Computed values

LiMnO(AsO4) (P-1) by derived from a Pourbaix diagram (r2SCAN+U, with tabulated energies of ions and oxides) => max. ΔG$_{pbx}$ per Mn atom (pH 0, 1.23 to 1.8 V) 1.81 eV
tetragonal sodium cobalt arsenide NaCoAs (P4/nmm) by DFT-r2SCAN (remark: the magnetic order is undecided) => net spin moment 0.0 μB per atom
trigonal lithium lutetium magnesium arsenide LiLuMgAs$_2$ (P3m1) by DFT-r2SCAN => net spin moment 0.0 μB per atom
(NH4)2NaFeF6 (Fm-3m) by DFT-r2SCAN => heat of formation -1.6 eV/atom
orthorhombic barium cobalt iron oxide Ba$_2$CoFeO$_5$ (Pma2) by DFT-r2SCAN => largest local moment 3.21 μB, magnetization 0.00 T, magnitude of the spin polarisation of the Fermi-level density of states 0.0 %, ferromagnetic stabilization energy relative to the lowest competing magnetic order -119.1 meV per magnetic atom
TaOsAs (F-43m) by DFT-PBE => heat of formation -0.2 eV/atom
orthorhombic LaSeBr (Pbca) by r2SCAN+rVV10 => V/N 31 A^3/atom
trigonal lanthanum aluminum germanide LaAl$_2$Ge$_2$ (P$\bar{3}$m1) by r2SCAN+rVV10 => calculated energy gap 0.0 eV; vs measured: band gap = 0 eV (a metal, no gap)
orthorhombic thallium calcium oxide Tl$_2$CaO$_4$ (Cmcm) by DFT-r2SCAN => D$_{calc}$ 8.78 g/cm3, E$_{hull}$ (compound itself excluded from the hull) -1 meV/atom, E$_{coh}$ 4.01 eV/atom
ThMoTe2O9 (C2/c) by DFT-r2SCAN => heat of formation -2.1 eV/atom
tetragonal Zn$_2$GaB$_3$S$_8$ (P$\bar{4}$) by DFT-r2SCAN => D$_{calc}$ 3.44 g/cm3, E$_{hull}$ (compound itself excluded from the hull) 48 meV/atom, E$_{coh}$ 4.08 eV/atom
orthorhombic lithium nickel fluoride Li$_2$NiF$_4$ (Imma) by DFT-PBE => bulk modulus B$_0$ 60 GPa
orthorhombic SrNiRh intermetallic (Imma) by DFT-r2SCAN => D$_{calc}$ 7.75 g/cm3, E$_{coh}$ 4.10 eV/atom, electronic density of states at the Fermi level N(E$_F$) 0.70 per eV per atom
orthorhombic cesium oxide Cs$_2$O (Pnnm) by DFT-PBE => D$_{calc}$ 4.33 g/cm3, E$_{hull}$ (compound itself excluded from the hull) 66 meV/atom, E$_{coh}$ 2.43 eV/atom; vs measured: Cs2O (R-3m): cohesive energy = 723 kJ/mol (atomization energy of the solid, per formula unit); Cs2O (hexagonal, R-3m): density = 4.65 g/cm³ (298 K)
Ba2CeO4 (P21/c) by DFT-r2SCAN => heat of formation -3.2 eV/atom
monoclinic copper magnesium oxide Cu$_2$MgO$_4$ (C2/m) by r2SCAN+rVV10 => D$_{calc}$ 5.13 g/cm3, E$_{coh}$ 4.35 eV/atom